DFT results

Crystal	Symmetry	System	Theory	Calculated band gap [eV]	experiment
α-Al2O3	R-3c	on the r2SCAN structure	PBE0	8.85	band gap 9.0 eV